DFT results

compound & space group & system & method & remark & result & experimental value \\
\hline
Mg3B2N4 & Ccce & - & HSE06 hybrid DFT & - & ΔHf -0.93 eV/atom & - \\
cubic Ga3AlP4 & P-43m, No. 215 & - & HSE06 hybrid DFT & - & calculated bandgap 2.29 eV & - \\
(100) tetragonal NiRe2O6 surface & P42/mnm, No. 136 & slab: large & r2SCAN meta-GGA & - & H adsorption energy (r2SCAN) -0.55 eV & - \\
(10-14) calcite-type indium borate surface & R-3c, No. 167 & atoms: relaxed in HSE06, against: InP & r²SCAN+rVV10 & - & semilocal ionisation potential IP = E_vac − EV 7.66 eV; EA (semi-local DFT) 4.04 eV & - \\
monoclinic PaOBr3 (protactinium oxytribromide) & C2/m, No. 12 & (20-3) surface & r²SCAN+rVV10 & - & specific surface energy 0.13 J/m2 & - \\
triclinic Si4O5(BO3)2 & P1, No. 1 & - & r²SCAN+rVV10 & - & mass per unit volume 2.42 g/cm3; energy above the convex hull of competing phases 43 meV atom⁻¹; E_coh 6.59 eV/atom & - \\
tetragonal SrTi3SiN2 & P4/nmm, No. 129 & - & r2SCAN meta-GGA & - & average volume per atom 15.7 Å³/atom & - \\
hexagonal Zr3N4 (zirconium(IV) nitride) & P63/m, No. 176 & (11-20) surface & r2SCAN meta-GGA & may be polar & specific surface energy 1.99 J/m2 & - \\
Ni3Ga & Pm-3m & - & r2SCAN meta-GGA & - & bulk modulus 203 GPa & - \\
tetragonal MgCd2ZnTe4 & I-4, No. 82 & - & HSE06 hybrid DFT & - & calculated Eg^dir 2.08 eV & - \\
rhombohedral La3As2Cl2 & R-3m, No. 166 & - & r²SCAN+D4 & - & calculated bandgap 0.00 eV & - \\
Al28SnC20 & R-3 & - & r2SCAN meta-GGA & - & average volume per atom 12.0 Å³/atom & - \\
triclinic CdZn36Mn2PtTe40 & P1, No. 1 & - & r2SCAN meta-GGA & - & maximum atomic magnetic moment μ_max 4.36 μ_B; magnetization 0.00 T; energy of the lowest non-ferromagnetic order relative to the ferromagnetic state -3 meV per magnetic atom & - \\
tetragonal GaZrCl & P4/nmm, No. 129 & - & r2SCAN meta-GGA & - & magnetization M 0.00 μB/atom & - \\
(01-14) trigonal Sr2CaO3 surface & P-3m1, No. 164 & - & r²SCAN+rVV10 & - & ionisation energy 3.88 eV & - \\
Sc2O3 & R-3c & (01-12) surface & r2SCAN meta-GGA & - & ionisation energy 5.59 eV & - \\
monoclinic Ca2Ag2InV3O12 & Cc, No. 9 & elements: metals & r2SCAN meta-GGA & - & lowest formation energy of an AB + BA antisite defect pair 0.06 eV & - \\
(101) tetragonal LiCuZnSiS4 surface & I-4, No. 82 & - & r2SCAN meta-GGA & - & specific surface energy 0.53 J/m2 & - \\
monoclinic V2O5 (vanadium pentoxide) & C2/m, No. 12 & - & r²SCAN+D4 & - & rigidity modulus 28 GPa; modulus of elasticity 71 GPa & - \\
InZr3N2 & P63/mmc & - & r2SCAN meta-GGA & - & lowest formation energy of an AB + BA antisite defect pair 3.28 eV & - \\
cubic NaZn3InTe5 & P213, No. 198 & - & r²SCAN+rVV10 & - & bulk modulus 35 GPa & - \\
(001) monoclinic MgNiPt5Au3 surface & C2/m, No. 12 & - & r2SCAN meta-GGA & - & work function φ 5.23 eV & - \\
monoclinic PdP2 (palladium diphosphide) & C2/c, No. 15 & - & HSE06 hybrid DFT & - & calculated Eg^dir 1.44 eV; mass per unit volume 5.57 g/cm3; energy above the convex hull of competing phases -205 meV atom⁻¹ & density = 5.631 g/cm³ (NiP2 type, calculated from the unit cell) \\
LiPtRhO4 & P21/m & - & r2SCAN meta-GGA & - & magnetization M 0.00 μB/atom & - \\
rhombohedral B3C26N3 & R3m, No. 160 & - & HSE06 hybrid DFT & - & calculated Eg^dir 0.59 eV & - \\
Hf4N5 & I4/m & - & RPBE & +0.76 eV on another face & N adsorption energy (RPBE) 1.02 eV & - \\
Ba2MnTiO6 & R3m & neutral O vacancy, O-rich & r2SCAN meta-GGA & - & defect formation energy 3.22 eV & - \\
tetragonal BaGdNi4Si4 & P4/mmm, No. 123 & - & r2SCAN meta-GGA & - & maximum atomic magnetic moment μ_max 7.15 μ_B; magnetization 0.00 T; magnitude of the spin polarization at the Fermi level 0.00 %; energy of the lowest non-ferromagnetic order relative to the ferromagnetic state -11 meV per magnetic atom & - \\
orthorhombic FeAsO4 (ferric arsenate) & Pnma, No. 62 & (010) surface & r²SCAN+U & - & specific surface energy 0.44 J/m2 & - \\
La9Ta2PoO21 & P1 & - & r²SCANh & - & magnetization M 0.00 μB/atom & - \\
cubic Tl2S (thallium(I) sulfide) & Fd-3m, No. 227 & - & r²SCAN+rVV10 & - & average volume per atom 30.0 Å³/atom & Tl2S (R3): volume = 28.71 Å³/atom (diffraction) \\
rhombohedral CsK3AcBi3S8 & R-3m, No. 166 & - & r²SCAN+rVV10 & - & mass per unit volume 4.85 g/cm3; energy above the convex hull of competing phases 38 meV atom⁻¹; E_coh 3.70 eV/atom & - \\